First-principles data

As measured, InTeI (P21/c) has a volume of 38.96 Å³/atom (diffraction). PBE+D3(BJ) gives InTeI (P21/c) a V/N of 38 Å³/atom.
r2SCAN gives CoPt2Cu (Pmmm, no. 47) (remark: doubtful: it includes the strain energy of another functional's geometry) an E_form of -0.2 eV atom⁻¹.
LDA gives the (110) facet of MgLiSn (F-43m, no. 216) (6.7 Å thick film) a WF of 3.3 eV.
When CuI (F-43m) is measured, the band gap is 2.95 eV. LDA predicts that CuI (P3m1) has a calculated energy band gap of 1.4 eV.
PBEsol gives ordered Al0.25Ga0.75N (Pm-3m, no. 221) (remark: doubtful) an ε(0) of 41.
PBE predicts that arsenic at the germanium position (As_{Ge}) (site 4 of 5) in ordered Ge0.625Si0.375 (P3m1, no. 156) (1/45 substitution) (remark: doubtful) has a substitution energy of 0.3 eV.
vdW-DF-cx predicts that bismuth at the sulfur position (Bi_{S}) (site 7 of 7) in ordered WS1.75Se0.25 (P3m1, no. 156) (1/21 substitution) (remark: doubtful: it includes the strain energy of another functional's geometry) has a substitution energy of 3.3 eV.
When bulk SiC (cubic, F-43m) is measured, the smallest direct gap is 6.0 eV (300 K). r2SCAN predicts that the (10-10) surface of 2H-SiC (P63mc) (13.3 Å film, hydrogen-capped) has a calculated direct band gap of 3.415 eV.
In the lab, bulk Li3Bi (Fm-3m) shows a band gap of 0.7 eV (thermal gap). PBE+D3(BJ) predicts that the (0001) facet of Li3Bi (P6_3/mmc, no. 194) (16.9 Å thick film) has a calculated energy band gap of 0.4 eV.
PBEsol predicts that ordered Rb0.4K0.6Cl (C2/m, no. 12) has a unit cell dimension a of 16.09 Å, a lattice constant b of 5.345 Å, a lattice constant c of 6.586 Å, a mass per unit volume of 2.837 g/cm^3, an average nearest-neighbor distance of 3.234 Å and a ∠(a, c) of the conventional cell of 105.8 degrees.
PBE predicts that the (11-20) facet of PtPd2Bi3 (R-3c, no. 167) (7.4 Å thick film) (remark: doubtful: it includes the strain energy of another functional's geometry) has a γ_surf of 0.7 J/m^2.
PBEsol gives a neutral Br-on-I antisite in La2I3Br3 (P3) (24-atom cell) an average outward breathing displacement of the defect's nearest neighbours of -0.023 Å and a greatest distance moved by any host atom of 0.060 Å.
PBEsol predicts that RbFe2As2 (I4/mmm) has a V/N of 20 Å³/atom.
PBE gives Bi substituting for Si (site 5 of 5) in Co3Ni2Si10 (C2/m) (1 in 30) an average DOS within approximately ±0.4 eV of the Fermi level of 0.229 states/eV per atom.
Experiment gives CuP2 (P21/c) a formation enthalpy of -121 kJ/mol (298.15 K). PBE+D3(BJ) gives CuP2 (P2_1/c, no. 14) (remark: doubtful: it includes the strain energy of another functional's geometry) an E_form of -0.1 eV atom⁻¹.
Experimentally, the (10-10) surface of ZnO (P63mc) has an ionisation energy of 7.82 eV ((10-10) face). PBE+D3(BJ)+U predicts that the (10-10) facet of wurtzite ZnO (11.2 Å thick film) has an ionization potential of 6.2 eV.
PBE gives the (11-20) facet of InBPAs (P3m1, no. 156) (7.4 Å thick film) an ionization potential of 4.8 eV.
vdW-DF2 predicts that a sheet of NbMoSe4 (Pmmn, no. 59) (4 monolayers) has an average DOS within approximately ±0.2 eV of the Fermi level of 0.626 states/eV per atom.
PBE predicts that the (0001) facet of Pt2Ga3 (P-3m1, no. 164) (15.8 Å thick film) (remark: doubtful) has an average DOS within approximately ±0.2 eV of the Fermi level of 0.218 states/eV per atom.
PBE gives niobium at the molybdenum position (Nb_{Mo}) in MoAl5 (R-3c, no. 167) (1/8 substitution) an average DOS within approximately ±0.4 eV of the Fermi level of 0.237 states/eV per atom.
LDA gives bismuth at the tin position (Bi_{Sn}) (site 1 of 3) in ordered Si0.5Sn0.5 (P3m1, no. 156) (1/12 substitution) (remark: doubtful) an average DOS within approximately ±0.4 eV of the Fermi level of 0.245 states/eV per atom.
PET-OMat-S+D3(BJ) (machine-learned potential) gives Cl substituting for Se (site 1 of 4) in BiSbSe2Te (Cm) (1 in 12) a substitution energy of -0.7 eV.
PBE predicts that the (100) facet of CaBe2Ge2 (P4/nmm, no. 129) (10.1 Å thick film) has a WF of 4.1 eV.
PET-OMat-S (machine-learned potential) gives S substituting for N in gamma-Ge3N4 (Fd-3m) (1 in 16) a substitution energy of 1.6 eV.